DFT results

compound & space group & system & theory & remark & result & measured \\
\hline
AlBAsSb & R3m & - & DFT-PBE & - & speed of sound (shear waves, polycrystal) 3.396 km s⁻¹; Debye temperature from elastic constants 404.2 K & - \\
ordered In$_{0.75}$Ga$_{0.25}$Se$_{0.5}$S$_{0.5}$ & P3m1, trigonal & -1% (0001) biaxial strain & PET-OMat-S+D3(BJ) (machine-learned potential) & - & average volume per atom 26.3 Å^3/atom & - \\
Cd$_4$AsPCl$_2$ & Pm, monoclinic & Pm ordered phase, 62% dissimilar pairs & HSEsol & - & computed band gap 1.52 eV & - \\
W$_2$MoO$_9$ & P-3m1, trigonal & - & MACE-MPA-0 (machine-learned potential) & - & lowest zone-center optical phonon frequency (negative if imaginary) -146.0 1/cm & - \\
HfLiGe & I4/mmm, tetragonal & - & PET-MAD-S 1.6 (machine-learned potential) & - & bulk modulus 82 GPa & - \\
NbWO$_4$ & Cmmm, orthorhombic & +3% (001) biaxial strain & PW91 & - & computed band gap 0.00 eV & - \\
Co2PtSi6 & P-3m1 & - & MACE-MPA-0 (machine-learned potential) & - & elastic stiffness constant C$_{44}$ 47.86 GPa & - \\
WCoGe & P-62m, hexagonal & - & DFT (LDA) & - & total magnetic moment per atom 0.18 μB/atom & - \\
ordered CuIn$_{0.5}$Al$_{0.5}$O$_2$ & P2/m, monoclinic & -2.4% (001) biaxial strain & DFT-PBE & - & directionally averaged hole effective mass (harmonic mean) 1.099 m₀; strain-induced change in total energy 11.69 meV per atom; average in-plane stress (σ$_{xx}$ + σ$_{yy}$)/2 (tensile > 0) -6.388 GPa & - \\
Ba$_2$ZrSnO$_6$ & Fm-3m, cubic & - & DFT-PBEsol & - & E$_f$ -2.81 eV/atom & - \\
ordered Cd$_{0.5}$Hg$_{0.5}$Br$_2$ & - & 2D slab & DFT-PBEsol & - & m$_e$* 0.47 m₀ & - \\
ordered CuAl$_{0.5}$Ga$_{0.5}$O$_2$ & P-3m1, trigonal & at 3 gigapascals & MACE-MPA-0 (machine-learned potential) & - & lowest zone-center optical phonon frequency (negative if imaginary) 60.77 1/cm & - \\
lanthanum ferrite & Pnma, orthorhombic & +2.25% (010) biaxial strain & PET-OMat-S (machine-learned potential) & - & average volume per atom 12.9 Å^3/atom & unstrained LaFeO3 (Pnma): volume 12.10 Å³/atom (50 K, diffraction) \\
In$_2$AlPAs$_2$ & Imm2, orthorhombic & [010], [001] shear strain component = +3% & rev-vdW-DF2 & doubtful: the gap is so narrow that the bands may be inverted & directionally averaged hole effective mass (harmonic mean) 0.066 m₀ & - \\
ScGaN2 & P4/mmm & +1.5% biaxial strain in the (001) plane & DFT-PBEsol & - & average volume per atom 10.7 Å^3/atom & - \\
rock-salt silicon carbide & Fm-3m, cubic & - & RPBE & doubtful: it includes the strain energy of another functional's geometry & total-energy difference E − E_P63mc 753.2 meV per atom & - \\